Simulation summary

We ran GGA-PBEsol on cubic ZrO2 [Fm-3m] and found that its shear modulus (Hill average) is 111.0 GPa, its Young's modulus (Hill average) is 290.8 GPa, its energy relative to the P21/c structure is 47.93 meV/atom, its Poisson's ratio (Hill average) is 0.310 and its longitudinal speed of sound in a polycrystal is 7.995 km/s. When ZrO2 (Fm-3m) is measured, the Young's modulus is 210 GPa (cubic) and the Poisson's ratio is 0.31 (cubic, 298 K). When ZrO2 (baddeleyite, P21/c) is measured, the shear modulus is 97 GPa. When ZrO2 (phase not stated) is measured, the longitudinal speed of sound is 7020 m/s (ceramic, sample density 5.70 g/cm3).

We ran GGA-PBE on Fe2O3 [R-3c] (-1% uniaxial strain along [11-20]) and found that its density of states within about 0.2 eV of the Fermi level is 0.751 states/eV per atom, its spin polarisation near the Fermi level is -97.50 %, its largest spin moment on one atom is 0.945 μB, its energy relative to the unstrained cell is -0.318 meV/atom and its uniaxial stress, positive in tension is -0.645 GPa. As measured, unstrained Fe2O3 (α, corundum, R-3c) has an ordered moment of 5 μB (for Fe, approximate, neutron diffraction).

We ran GW (G0W0@LDA) on trigonal CsAu<sub>3</sub>Se<sub>2</sub> [P-3m1, no. 164] and found that its calculated smallest direct gap is 3.318 eV.

When cubic Nb [Im-3m, no. 229] is calculated with GGA-PBE, the volume is 18 Å³/atom. In experiments on it, the volume is 17.98 Å³/atom (diffraction).